DFT results

orthorhombic potassium tetrafluoroberyllate (space group Pnma, orthorhombic)
functional: DFT (r2SCAN)
density: 2.70 g/cm³
energy above competing phases: -32 meV/atom
cohesive energy: 4.61 eV/atom

orthorhombic LiHgI<sub>3</sub> (space group Cmc2<sub>1</sub>, orthorhombic)
functional: r²SCAN's bands fitted to HSE06's (with spin-orbit coupling)
band gap of the bands used, in HSE06 with spin-orbit coupling: 2.36 eV

tetragonal La<sub>2</sub>SnTe (space group I4<sub>1</sub>/amd, tetragonal)
functional: hybrid DFT (HSE06)
density: 6.25 g/cm³
energy above competing phases: 5 meV/atom

orthorhombic Sc<sub>2</sub>Sn<sub>2</sub>O<sub>7</sub> (space group Pmmn, orthorhombic)
functional: DFT (r2SCAN)
formation energy: -2.63 eV/atom

orthorhombic Cs<sub>2</sub>AgNbS<sub>4</sub> (space group Fddd, orthorhombic)
functional: HSEsol
theoretical band gap: 3.18 eV

rhombohedral CrFe<sub>11</sub>Si<sub>4</sub> (space group R-3m, rhombohedral)
functional: DFT (r2SCAN)
shear modulus: 74 GPa
Young's modulus: 196 GPa

spinel magnesium manganite (space group I4<sub>1</sub>/amd, tetragonal)
functional: DFT (r2SCAN)
volume: 10.8 Å³/atom
experiment: volume = 10.88 Å³/atom (diffraction)

tetragonal barium triselenide (space group P-42<sub>1</sub>m, tetragonal), temperature: 300, grain: 20
functional: Boltzmann equation in PBEsol
mean lattice thermal conductivity at 300 K by the Boltzmann equation in PBEsol: 1.12 W/(m K)
lattice thermal conductivity in its worst direction at 300 K by the Boltzmann equation in PBEsol: 1.12 W/(m K)
ratio of the best direction's lattice thermal conductivity to the worst's at 300 K by the Boltzmann equation in PBEsol: 1.00
mean width of the phonons, as a share of their frequency, at 300 K by the Boltzmann equation in PBEsol: 3.26 %
share of the lattice thermal conductivity that is tunnelling between modes at 300 K by the Boltzmann equation in PBEsol: 8.83 %
mean lattice thermal conductivity in grains of 20 nm at 300 K by the Boltzmann equation in PBEsol: 0.67 W/(m K)
experiment: thermal conductivity = 1.07 W/(m K) (polycrystal, 295 K, total thermal conductivity of a semiconductor)

cubic ordered In<sub>0.75</sub>Al<sub>0.25</sub>P (space group P-43m, cubic)
functional: r²SCAN+rVV10
shear modulus: 37 GPa
Young's modulus: 96 GPa

orthorhombic Fe<sub>5</sub>Sn(151) surface (space group Cmmm, orthorhombic)
functional: r²SCAN+rVV10
surface energy: 1.98 J/m2

monoclinic Ge(SeO<sub>3</sub>)<sub>2</sub> (space group P2<sub>1</sub>/c, monoclinic)
functional: r²SCANh
static dielectric constant: 7.0

tetragonal magnesium indium telluride (space group I-4, tetragonal)
functional: r²SCAN+rVV10
theoretical least direct gap: 1.70 eV

cubic ordered ZnTe<sub>0.125</sub>Se<sub>0.875</sub> (space group F-43m, cubic), gap: G0W0, wavelength: 1550, height: 310
functional: r²SCAN with the gap of G₀W₀@r²SCAN, with independent particles
highest principal refractive index at 1550 nm: 2.48

trigonal AgScSe<sub>2</sub> (space group P-3m1, trigonal), temperature: 300
functional: DFT (PBEsol)
lattice thermal conductivity along c at 300 K by the Boltzmann equation in PBEsol: 0.88 W/(m K)

tetragonal SrPd<sub>4</sub>As<sub>2</sub>(201) surface (space group P4<sub>2</sub>/mnm, tetragonal)
functional: DFT (r2SCAN)
surface energy: 1.03 J/m2

orthorhombic Gd<sub>2</sub>Ni<sub>2</sub>Pb (space group Cmmm, orthorhombic)
functional: DFT (r2SCAN)
bulk modulus: 79 GPa